Simulation summary

K₂SiF₂Br₂Cl₂ (space group Fmmm)
functional: r2SCAN meta-GGA
V/N: 25 Å^3/atom

KInSbH (space group R3m)
functional: PET-OMat-S (machine-learned potential)
V/N: 30 Å^3/atom

NaCuBrI (space group P3m1)
functional: DFT (PBEsol)
V/N: 30 Å^3/atom

Zr₃ON (space group R3c)
functional: MACE-MPA-0 (machine-learned potential)
V/N: 15 Å^3/atom

HfPdZn2 (space group F-43m)
functional: DFT (PBEsol)
V/N: 15 Å^3/atom

Li3BrI2 (space group Imm2)
functional: r2SCAN meta-GGA
V/N: 30 Å^3/atom

AgAu4Sn (space group C2/m)
functional: WC
V/N: 18 Å^3/atom

Ti₄Pt₄AlInSb₂ (space group I-4)
functional: HSE06 hybrid DFT
V/N: 19 Å^3/atom

uranium technetium carbide (UTcC₂) (space group Pnma)
functional: DFT (PBEsol)
V/N: 12 Å^3/atom

Na₂CdBrCl₃ (space group Amm2)
functional: DFT (PBEsol)
V/N: 25 Å^3/atom

In₃Al₂Ga₂P₂As₅ (space group Cm)
functional: r2SCAN+D3(BJ)-ATM
V/N: 24 Å^3/atom

Ca2Ru4B2Sn3Si (space group I4mm)
functional: DFT-LDA
V/N: 17 Å^3/atom

sodium peroxide (NaO) (space group P6₃/mmc)
functional: MACE-MPA-0 (machine-learned potential)
V/N: 13 Å^3/atom
experiment: NaO (P-62m): volume = 12.48 Å³/atom (diffraction)

Fe-Pt-Ni compound FePt₂Ni (space group I-4m2)
functional: EAM (force field)
V/N: 13 Å^3/atom

Hf₄TaNbSe₆Te₆ (space group P1)
functional: r2SCAN+D3(BJ)
V/N: 27 Å^3/atom

Cd₅STe₄ (space group R3m)
functional: Stillinger-Weber (force field)
V/N: 32 Å^3/atom

Pd2P (space group Cmc21)
functional: DFT (PBEsol)
V/N: 14 Å^3/atom

Ru2Ge (space group Pnma)
functional: BEEF-vdW
V/N: 14 Å^3/atom

TiPSe₄ (space group P2/m)
functional: r2SCAN+D3(BJ)
V/N: 22 Å^3/atom

palladium sulfide (Pd₅S₂) (space group C2/c)
functional: PET-OMAD-S (machine-learned potential)
V/N: 15 Å^3/atom

Co-Ni-Pd compound Co₁₂NiPd₃ (space group P-6m2)
functional: PET-OMat-S (machine-learned potential)
V/N: 12 Å^3/atom

LaY₅P₂As₄ (space group C2/m)
functional: PET-OMat-S (machine-learned potential)
V/N: 25 Å^3/atom

zirconium aluminum gallium phosphide (Zr₆AlGaP) (space group P-6)
functional: N12
V/N: 20 Å^3/atom

Co-Au-Sn compound CoAuSn₆ (space group R-3)
functional: PET-OMat-S (machine-learned potential)
V/N: 25 Å^3/atom